## ordered W₀.₇₅Mo₀.₂₅S₁.₂₅Te₀.₇₅ (space group Pm)
GLLB-SC results
remark: doubtful
average electron effective mass: 0.80 mₑ

## TiSnSe (space group P3m1), (11-20) slab, 8.4 Å slab
r2SCAN results
surface formation energy: 0.70 J/m2

## GeSc₂Te₄ (space group I-4m2), (100) slab, 11.7 Å slab
PBE results
computed band gap: 0.49 eV

## CaSO₄ (space group F-43m), (110) slab, 9.1 Å slab
HSE06@PBE results
computed min. direct gap: 5.768 eV

## ordered Ga₀.₅Al₀.₅N (space group P4/mmm), (110) slab, 4.1 Å slab
PBEsol results
mean nearest-neighbor separation: 2.032 Å
slab thickness between the outermost nuclei: 2.198 Å
minimum nearest-neighbour distance: 1.993 Å

## BeZnO₂ (space group P3m1), neutral oxygen vacancy (next to 1 Be), 36-site supercell, all Δμ = 0 relative to the elemental phases
PBEsol results
remark: doubtful: it includes the strain energy of another functional's geometry
defect formation energy: 3.56 eV

## ZrTe₂ (space group P-3m1), bismuth-on-tellurium substitution, -0.75% biaxial strain in the (0001) plane, 1/18 doping
PBE+D3(BJ) results
lattice constant a: 3.846 Å
unit-cell edge length c: 6.575 Å
average bond length at the dopant site (3 nearest neighbors): 3.015 Å
per-atom volume change ΔV/V_0: 0.136 %

## YSc₂InN₄ (space group I-4m2), (100) slab, 11.7 Å slab
PBE results
mean nearest-neighbor separation: 2.237 Å
slab thickness between the outermost nuclei: 9.481 Å
minimum nearest-neighbour distance: 2.177 Å

## 1T-TiSe₂
PBEsol results
mean density of states in a window of roughly ±0.2 eV centred on E_F: 0.326 states/eV per atom
Fermi-surface average of v_F: 4.286 10⁵ m/s

## beta-InSe (space group P6₃/mmc), freestanding sheet, 3-layer slab
PBEsol+D3(BJ) results
computed min. direct gap: 0.811 eV
experiment: bulk InSe (P63/mmc): band gap = 1.28 eV

## SrZn₂P₂ (space group P-3m1), neutral interstitial zinc, 30-site supercell, all Δμ = 0 relative to the elemental phases
PBEsol results
defect formation energy: 2.06 eV

## SiSn (space group Imm2)
HSE06 results
computed band gap: 0.33 eV

## PbBr₂ (space group P6₃mc), freestanding sheet, 4-layer slab
rev-vdW-DF2 results
remark: doubtful
ionization potential: 6.99 eV

## SnPt₂Se₆ (space group C2/m), freestanding sheet, 1-layer
PBE results
remark: doubtful: it includes the strain energy of another functional's geometry
formation enthalpy: -0.38 eV atom⁻¹

## HfZrSe4 (space group P21/m), sheet, 1 layer
HSE06@PBE results
computed min. direct gap: 1.284 eV

## CaLaCu₄Ge₄ (space group C2/m)
optB88-vdW results
mean density of states in a window of roughly ±0.2 eV centred on E_F: 0.324 states/eV per atom

## GeSi₃C₃Sn (space group P3m1), boron-on-carbon substitution (next to 3 Si and 1 Sn), 1-in-12 replacement
PBE results
mean density of states in a window of roughly ±0.4 eV centred on E_F: 0.089 states/eV per atom

## LaY₄N₅ (space group R-3m), (11-20) slab, 3.5 Å slab
PET-OMAD-S (machine-learned potential) results
surface formation energy: 1.45 J/m2

## TaNbC (space group P3m1), neutral Ta-on-Nb antisite, 27-atom cell, from the pure elements
r2SCAN results
defect formation energy: -0.13 eV

## ordered Sn₀.₅Si₀.₅C (space group I-42d), lead-on-tin substitution, 1-in-8 replacement
r2SCAN+rVV10 results
remark: doubtful: it includes the strain energy of another functional's geometry
energy of substitution: 1.47 eV

## MnFe (space group P4/mmm), (110) slab, 6.9 Å slab
BLYP results
remark: doubtful: it includes the strain energy of another functional's geometry
surface formation energy: 2.56 J/m2

## 2H-WS2 (space group P63/mmc), neutral S-on-W antisite, 24-atom cell, W-rich
revTPSS results
remark: doubtful: it includes the strain energy of another functional's geometry
defect formation energy: 7.14 eV

## Cu2HfP2 (space group P-3m1), (0001) surface, 12.1 Å film
PBEsol results
mean density of states in a window of roughly ±0.2 eV centred on E_F: 0.171 states/eV per atom

## Cs₄PdNiSb₄ (space group C2/m), (010) slab, 11.3 Å slab
PBE results
remark: doubtful: the cells may differ in a second way, such as a distortion that only some of them made, so their differences needn't come from the stated change
work function: 2.65 eV

## Ge4NF4Cl (space group Cm), sheet, 2 layers
rVV10 results
average electron effective mass: 3.88 mₑ

## NaTh₃ (space group Pm-3m), (111) slab, 14.3 Å slab
r2SCAN results
work function: 3.48 eV

## SnGeSi4N8 (space group Pm), neutral Si vacancy (site 1 of 4), 28-atom cell
PBEsol results
net spin magnetisation per cell: 4 μ_B

## rock-salt CaSe (space group Fm-3m), (001) surface, 11.8 Å film
PBEsol results
surface formation energy: 0.43 J/m2

## Ni2GaBi (space group Pmn21)
vdW-DF-C09 results
mean density of states in a window of roughly ±0.2 eV centred on E_F: 0.623 states/eV per atom

## MoRuN₂ (space group P6₃/mmc)
PET-OMat-S (machine-learned potential) results
bulk modulus K: 285 GPa

## beta-Si₃N₄, (0001) slab, 7.3 Å slab
PET-OMAD-S (machine-learned potential) results
surface formation energy: 2.83 J/m2
experiment: Si3N4 (phase not stated): mean surface energy = 1.8 J/m² (clean powder surface)

## Ga2AlP2As (space group P3m1)
SevenNet-0 (machine-learned potential) results
VRH shear modulus G: 31.08 GPa
Young's modulus E in the Hill approximation: 81.79 GPa
elastic stiffness constant C11: 116.5 GPa
elastic stiffness constant C12: 52.67 GPa
elastic stiffness constant C13: 48.83 GPa
elastic stiffness constant C33: 133.4 GPa